[SevenNet-0 (machine-learned potential)] tetragonal CoRh₄ (I4/m): ΔH_f = 0.03 eV per atom
[HSE06] monoclinic CuInW₂O₈ (C2/c): computed E_g = 1.61 eV
[PET-OMat-S (machine-learned potential)] trigonal RbCrSe₂O₈ (P-3) (remark: without LO-TO splitting): highest Γ-point phonon frequency = 903 cm^-1
[r2SCAN+rVV10] VGe2 (Fddd): density of electronic states g(E) within roughly 0.4 eV on either side of the Fermi level = 0.501 states/eV per atom
[LDA] hexagonal NbS (P-6m2), biaxially strained by +0.75% in the (0001) plane: computed E_g = 0.00 eV
[MACE-MPA-0 (machine-learned potential)] tetragonal HfMnSb (P4/nmm): lowest zone-centre optic mode frequency (negative when imaginary) = 63.53 cm^-1
[r²SCAN] orthorhombic SrAuGe₂ (Cmcm): density of electronic states g(E) within roughly 0.2 eV on either side of the Fermi level = 0.367 states/eV per atom
[WC] TiTaNiGe5 (P4/mmm) (remark: doubtful: it includes the strain energy of another functional's geometry): ΔH_f = -0.06 eV per atom
[PBEsol+DMFT] rhombohedral Fe₃Ni (R-3m): maximum PM-phase persistent d-shell moment = 2.046 μ_B, max. instantaneous d moment = 2.485 μ_B
[TM] hexagonal InBi (P-6m2), uniaxially strained by +2% along [0001], zero transverse strain (remark: doubtful: it relaxed to a cell whose proportions differ from the given one's by over 8%): density of electronic states g(E) within roughly 0.2 eV on either side of the Fermi level = 0.536 states/eV per atom, average electron speed at the Fermi level = 10.68 10⁵ m/s, energy relative to the unstrained structure = 2.372 meV atom⁻¹, stress along the uniaxial loading direction (positive for tension) = 1.297 GPa
[SOGGA] FeRh2In (Pm-3m) (remark: doubtful: it includes the strain energy of another functional's geometry): relative energy E_rel (reference: Fm-3m ordering) = -8.750 meV atom⁻¹
[AM05] antiperovskite Co₄N, biaxially strained by +2.25% in the (001) plane: density of electronic states g(E) within roughly 0.2 eV on either side of the Fermi level = 1.371 states/eV per atom, spin polarization P close to the Fermi level = -78.95 %, largest on-site spin moment = 1.912 μ_B, energy relative to the unstrained structure = 14.83 meV atom⁻¹, half-trace of the in-plane stress tensor (compression negative) = 10.38 GPa; vs measured: Co4N (Pm-3m): ordered moment = 1.75 μB (film, for Co, 17 K, polarised neutron reflectivity at 0.5 T)